BaLu2O4 (Fd-3m, no. 227) / DFT (r2SCAN) / magnetization M 0.0 μ_B/atom
NiCuZn3Sb3 (P3m1), (0001) surface, no spin / DFT (r2SCAN) / γ_surf 0.5 J/m^2
CaPb(CN2)2 (R-3m, no. 166) / DD-RSH-CAM with spin-orbit coupling / calculated DD-RSH-CAM minimum direct gap minus fundamental gap 0.76 eV
LiZnVF7 (P-1, no. 2) / r2SCAN+U / cell volume per atom 11 Å3/atom
hexagonal Ni2In (P6_3/mmc, no. 194) / derived from the RPA on formation and cohesion (on PBEsol's orbitals) / RPA formation energy of the compound per In atom -0.10 eV
PbHgF6 (R-3) / DFT (r2SCAN) / cell volume per atom 16 Å3/atom
alpha-BiI (C2/m), gap: HSE06, wavelength: 589, thickness: 500 / r2SCAN+D4 with independent particles and HSE06's gap / ion-clamped dielectric constant within the independent-particle approximation (IPA) 9.34
ReBe3 (P6_3/mmc, no. 194) / DFT (PBE) / magnetization M 0.0 μ_B/atom
Ca12Pt2Cd3 (I4/mmm) / DFT (r2SCAN) / magnetization M 0.0 μ_B/atom
ScBC (Cmcm, no. 63) / DFT (r2SCAN) / enthalpy of formation -0.6 eV/atom
Ni2MnIn3Cl9 (Cmmm, no. 65) / r2SCAN+U+rVV10 / enthalpy of formation -1.1 eV/atom
K2Co(SeO4)2·2H2O (P-1, no. 2) / r2SCAN+U / cell volume per atom 13 Å3/atom [measured: volume 12.52 Å³/atom (diffraction)]